First-principles data

BaAl₂HfO₆ (R32, No. 155) by r2SCAN meta-GGA (remark: doubtful: it includes the strain energy of another functional's geometry) → E_form -3.17 eV per atom
InAlP₂ (P-4m2, No. 115), +0.8% biaxial strain in the (001) plane by DFT (PBE) (remark: without LO-TO splitting) → highest Γ-point phonon frequency 396 1/cm
KBiZr2O6 (P4/mmm) by SevenNet-l3i5 (machine-learned potential) → cell volume per atom 14.6 Å3/atom
fluorite-type CoSi2 (Fm-3m), -1.5% biaxial strain in the (111) plane by SevenNet-l3i5 (machine-learned potential) (remark: without LO-TO splitting) → highest Γ-point phonon frequency 311 1/cm
Hf2TiVO8 (Cmm2) by DFT (PBEsol) (remark: doubtful: the average over energy may be far from the value at the Fermi level itself, and can even change the other way) → mean density of states in a window of roughly ±0.4 eV centred on E_F 0.280 states/eV per atom, spin polarisation of the electronic states near the Fermi level 96.73 %
Ta2Mo3Co3 (Amm2), at 10 GPa by EAM (force field) → cell volume per atom 13.9 Å3/atom
IrRhAl₂ (P4/mmm, No. 123), +2% biaxial strain in the (001) plane, other dimensions held by DFT-LDA (remark: without LO-TO splitting) → highest Γ-point phonon frequency 413 1/cm
delta-HfN, at 3 GPa by DFT (PBEsol) → cell volume per atom 11.3 Å3/atom; vs measured: HfN (Fm-3m) at ambient pressure: volume 11.53 Å³/atom (diffraction)
WMoSe₄, two-dimensional (2D) nanosheet, -1.6% biaxial strain in its plane by DFT (PBE) (remark: doubtful) → m_e* 0.67 m_0
Ru₃HgC (Pm-3m, No. 221) by DFT (PBE) (remark: doubtful) → spin polarisation of the electronic states near the Fermi level -28.36 %, maximum site-projected spin moment 0.210 μB
W₂TaMoP₄ (P-6m2, No. 187) by PW91 → mean density of states in a window of roughly ±0.4 eV centred on E_F 0.404 states/eV per atom
Mn₆GaSn (P-6m2, No. 187), spins alternating (0001) planes by vdW-DF → magnetic moment 0.07 μ_B/atom
SnGeSSe₃ (P3m1, No. 156) by PBE0@PBE → calculated lowest direct band-gap energy E_dir 1.759 eV
AlGa₅N₆ (P-6m2, No. 187) by GFN1-xTB (tight binding) (remark: doubtful: it relaxed to a cell whose proportions differ from the given one's by over 8%) → cell volume per atom 15.5 Å3/atom
AlBAs2 (R3m) by DFT (PBEsol) → calculated lowest direct band-gap energy E_dir 0.526 eV
ZrTe₂, two-dimensional (2D) nanosheet by DFT-LDA (remark: without LO-TO splitting) → highest Γ-point phonon frequency 220 1/cm